First-principles data

We ran MACE-MPA-0 (machine-learned potential) on Sr2PdAg [Fm-3m, #225] and found that its elastic-constant Debye temperature TD is 171.9 K. When MoW3Co8 [P-4m2] is calculated with SevenNet-l3i5 (machine-learned potential), the mean atomic volume is 12.1 Å3/atom. When Cu4Al2InBS8 [C2, #5] (+1% biaxial strain in the (001) plane) is calculated with SCAN, the electron effective mass is 0.24 m_e. When TiTaO4 [P2/c, #13] is calculated with MN15-L, the maximum atom-resolved spin moment is 0.829 μB. When C20H12F2N4O4 [Cc, #9] is calculated with rVV10, the E_form is -0.28 eV/atom. We ran r2SCAN meta-GGA on SrNiSeO6 [P312, #149] (on the lattice of SrNiTeO6) and found that its computed band gap Eg is 1.33 eV. We ran r2SCAN+rVV10 on C20H24N4O10 [P-1, #2] (remark: doubtful) and found that its electron effective mass is 5.14 m_e. When Ca2ZnWO6 [I4/m, #87] is calculated with DFT (PBEsol) (remark: doubtful), the direction-averaged hole mass mh (harmonic mean) is 0.725 m_e. When Ti2Pt3S5Se5 [P3m1, #156] is calculated with r2SCAN+D3(BJ), the mean atomic volume is 20.4 Å3/atom. When Sb2PBi [I-42d, #122] is calculated with r2SCAN meta-GGA, the mean atomic volume is 26.6 Å3/atom. We ran DFT (PBEsol) on BaPb2Sc4O9 [R-3m, #166] and found that its direction-averaged hole mass mh (harmonic mean) is 1.623 m_e. When Tl2HfCl4Br2 [C2/m, #12] is calculated with DFT (PBEsol) (remark: doubtful: two programs disagree under PBEsol), the electron effective mass is 1.58 m_e. We ran rMS-RPBEl on AcAgTeO6 [P312] and found that its E_form is -1.29 eV/atom. We ran DFT (PBEsol) on Ir7Co [Fm-3m, #225] and found that its mean density of states in a window of roughly ±0.2 eV centred on EF is 1.151 states/eV per atom, its spin polarization P close to the Fermi level is 17.32 %, its Hill-averaged shear modulus GH is 231.3 GPa, its isotropic Young's modulus in the Voigt–Reuss–Hill (VRH) scheme is 569.2 GPa, its C11 is 591.8 GPa and its C12 is 231.6 GPa. When Sr2CuPd3P4 [P-4m2, #115] is calculated with PET-OMat-S (machine-learned potential), the mean atomic volume is 18.2 Å3/atom. When MnAu2Sn [Fm-3m, #225] (-0.75% uniaxial strain along [111]) is calculated with DFT (PBEsol), the mean atomic volume is 17.9 Å3/atom. When HfGeO4 [C2/m, #12] is calculated with GW (G0W0@HSE06), the computed smallest valence-to-conduction band gap at the same k-point is 6.574 eV and the median optical transition energy is 12.51 eV. We ran r2SCAN meta-GGA on InGaP2 [P3m1] and found that its electron effective mass is 0.18 m_e. In the lab, InGaP2 (alloy, F-43m) shows an electron mass of 0.092 m_e (film, optically detected cyclotron resonance). We ran PET-OMAD-S (machine-learned potential) on In2AlP3 [C2/m, #12] (+2.25% biaxial strain in the (001) plane) and found that its strain energy Es is 8.226 meV/atom and its ⟨σ∥⟩ (tension positive) is 2.800 GPa. When ZrNiZnSi2 [I-4m2, #119] is calculated with SevenNet-0 (machine-learned potential), the E_form is -0.53 eV/atom. We ran r2SCAN meta-GGA on GdC2 [C2/m, #12] and found that its mean density of states in a window of roughly ±0.2 eV centred on EF is 0.088 states/eV per atom, its spin polarization P close to the Fermi level is 25.81 %, its Hill-averaged shear modulus GH is 50.46 GPa, its isotropic Young's modulus in the Voigt–Reuss–Hill (VRH) scheme is 131.7 GPa, its maximum atom-resolved spin moment is 6.960 μB and its Voigt-Reuss-Hill Poisson ratio ν_VRH is 0.305. When In3Al2PSb4 [Cm, #8] is calculated with HSE06 hybrid DFT, the computed smallest valence-to-conduction band gap at the same k-point is 0.828 eV. When Ba5AuZn4 [P4/mmm, #123] (+1.5% uniaxial strain along [100]) is calculated with r2SCAN meta-GGA, the mean atomic volume is 33.6 Å3/atom. We ran r2SCAN meta-GGA on V4WC4N [R-3m, #166] and found that its C33 is 580.2 GPa, its C44 is 199.3 GPa, its Voigt-Reuss-Hill Poisson ratio ν_VRH is 0.243, its vL (polycrystal) is 8.600 km s⁻¹, its S-wave velocity of the polycrystalline material is 5.013 km s⁻¹ and its elastic-constant Debye temperature TD is 790.7 K. We ran HSE06 hybrid DFT on chalcopyrite ZnGeP2 (+2% uniaxial strain along [110]) and found that its computed smallest valence-to-conduction band gap at the same k-point is 1.919 eV, its strain energy Es is 3.301 meV/atom and its applied uniaxial stress (σ > 0 for tension) is 2.609 GPa. As measured, unstrained ZnGeP2 (chalcopyrite, I-42d) has a smallest direct gap of 2.34 eV (298 K, at Gamma). We ran r2SCAN meta-GGA on GeO2 [Ama2, #40] (remark: doubtful: two programs disagree under PBEsol) and found that its extinction coefficient κ (λ = 193 nm) is 0.533. We ran r2SCAN meta-GGA on HfTa3V4 [P4/mmm, #123] (on the lattice of HfTa3Mo4) and found that its avg. NN distance rNN is 2.780 Å and its average nearest-neighbor distance at the 8-coordinate V site is 2.806 Å. We ran DFT (PBEsol) on MnNbRh2 [P4/mmm, #123] (remark: without LO-TO splitting) and found that its highest-frequency Γ mode without LO–TO splitting is 275 cm⁻¹. When CaPdBN [P4/nmm] (+2% biaxial strain in the (110) plane) is calculated with r2SCAN meta-GGA, the lattice parameter a is 3.791 Å, the length of lattice vector c is 7.760 Å, the mass density is 5.103 g/cm3, the avg. NN distance rNN is 1.871 Å, the shortest B nearest-neighbour distance is 1.369 Å and the maximum distance from B to its first-shell neighbors is 1.369 Å. In experiments on unstrained CaPdBN (tetragonal, P4/nmm), a = 3.774, c = 7.609 Å. We ran r2SCAN+D3(BJ) on tetragonal CaTiO3 perovskite (+0.75% uniaxial strain along [110]) (remark: doubtful) and found that its direction-averaged hole mass mh (harmonic mean) is 1.944 m_e. We ran HSE06 hybrid DFT on Hf3MnPd12 [P4/mmm] (+1.5% shear strain between [001] and [110]) and found that its computed band gap Eg is 0.00 eV. When SrBPO5 [P3221, #154] (on the lattice of BaBPO5) is calculated with r2SCAN meta-GGA, the threshold energy for strong absorption (10 per micrometer) is 7.689 eV, the R at 589 nm is 5.865 %, the real refractive index (589 nm) is 1.639, the extinction coefficient κ (λ = 589 nm) is 0.000, the real refractive index (193 nm) is 1.843 and the extinction coefficient κ (λ = 193 nm) is 0.004.